Calculated properties

Calculations on the tetragonal YTiGe(100) surface (space group P4/nmm, #129) (t_film = 6.0 Å) with r²SCAN (remark: doubtful: it includes the strain energy of another functional's geometry) yield an E_surf of 1.71 J/m^2.
With r²SCAN, we obtain for the cubic Ag(111) surface (space group Fm-3m, #225) (t_film = 18.7 Å) a density of electronic states g(E) within roughly 0.2 eV on either side of the Fermi level of 0.262 states/eV per atom.
Calculations on Ru2GeSi (space group P21) with GGA-PBE yield a formation energy of -0.43 eV atom⁻¹.
With TPSS, we obtain for an atomically thin sheet of monoclinic ordered InSe0.75S0.25 (space group Cm, #8) (1 ML) a computed band gap Eg of 1.81 eV.
In experiments on CaCuO2 (P4/mmm), a = 3.853, c = 3.177 Å (powder). Calculations on tetragonal CaCuO2 (space group P4/mmm, #123) with GGA-PBEsol yield a lattice parameter along the a axis of 3.824 Å and a unit-cell edge length c of 3.154 Å.
Calculations on the β-ThCl4(110) surface (t_film = 14.9 Å) with MACE-MPA-0 (machine-learned potential) yield an E_surf of 0.16 J/m^2.
With GGA-PBE, we obtain for rhombohedral ordered Hf0.5Zr0.5C (space group R-3m, #166) a density of electronic states g(E) within roughly 0.4 eV on either side of the Fermi level of 0.152 states/eV per atom.
Calculations on InGaN2 (space group P3m1) with GGA-PBEsol yield an atomic volume of 13.4 Å^3/atom.
Calculations on an atomically thin sheet of monoclinic Bi2Sb4Se6Te3 (space group C2/m, #12) (2 layers thick) with PBE+D3(BJ) yield a valence band maximum below the vacuum level of 5.20 eV.
Experimentally, Al (Fm-3m) has a mean surface energy of 0.98 J/m² (crystal-vapor). Calculations on the α-Al(110) surface (t_film = 14.2 Å) with GGA-PBE (remark: doubtful: it includes the strain energy of another functional's geometry) yield an E_surf of 1.00 J/m^2.
Calculations on the point defect Bi_Te (site 2 of 3) in a sheet of ordered Sb2Se1.5Te1.5 (with 8.33% bismuth) with GGA-PBE yield a height difference Δz between the highest and lowest atoms of 7.394 Å, a mean dopant-site bond length (CN = 3) of 3.018 Å and a relative variation of the area per atom of 0.114 %.
As measured, SiC (3C, F-43m) has a formation enthalpy of -62.7 kJ/mol, or -0.325 eV/atom (298 K). With WC, we obtain for 2H-SiC (remark: doubtful: it includes the strain energy of another functional's geometry) a formation energy of -0.26 eV atom⁻¹.
Calculations on a thin (001)-oriented layer of Cu (ca. 14 Å thick, outermost copper exchanged for palladium) with r²SCAN+rVV10 yield a density of electronic states g(E) within roughly 0.2 eV on either side of the Fermi level of 0.416 states/eV per atom.
Calculations on the (100) surface of CoB (space group Pnma) (7.6 Å film) with DFT-LDA (remark: doubtful: it includes the strain energy of another functional's geometry) yield an E_surf of 3.99 J/m^2.
With DFT-LDA, we obtain for the point defect O_N (site 4 of 4) in trigonal ordered W0.5Mo0.5N (space group P3m1, #156) (with 6.25% oxygen) a lattice parameter along the a axis of 2.818 Å, a unit-cell edge length c of 11.36 Å, a mean dopant-site bond length (CN = 6) of 2.193 Å and a volumetric strain based on volume per atom of 0.254 %.
Calculations on zincblende SnC with MACE-MPA-0 (machine-learned potential) yield a formation energy of 0.73 eV atom⁻¹.
With r²SCAN, we obtain for triclinic ZrTi2Si3O12 (space group P1, #1) (remark: doubtful) a directionally averaged hole effective mass (harmonic mean) of 3.175 mₑ.
With PET-OMat-S+D3(BJ) (machine-learned potential), we obtain for monoclinic PbMg5TeSSe4 (space group Cm, #8) (remark: doubtful: the cell and its end members may not have kept one structure) an energy of mixing ΔE_mix (reference states: PbMg5S2Se4 and PbMg5Te2Se4, both in space group Cm) of 19.07 meV atom⁻¹.
Calculations on the CuPt-ordered Ga0.5Al0.5As(11-20) surface (space group R3m, #160) (t_film = 12.0 Å) with HSE06@PBE yield a valence band maximum below the vacuum level of 5.49 eV.
Experiment gives bulk Sb2Se3 (Pnma) a band gap of 1.18 eV (298 K). With HSE06@PBE, we obtain for an atomically thin sheet of orthorhombic Sb2Se3 (space group Pnma, #62) (1 ML) a computed band gap Eg of 1.36 eV.
Calculations on monoclinic Hf4Zr2TiIrSi8 (space group Pm, #6) with PET-OMat-S (machine-learned potential) yield a K0 of 150 GPa.
With PW91, we obtain for the rhombohedral InGaNSb(11-20) surface (space group R3m, #160) (t_film = 3.9 Å) an EA of 3.55 eV.
With GGA-PBE, we obtain for the (11-20) surface of Li2TaNbO6 (space group R-3) (10.4 Å film) a slab thickness d between the centres of the outermost atoms of 10.14 Å.
Calculations on a sheet of VCrBr6 with GGA-PBEsol yield a work function φ of 5.53 eV.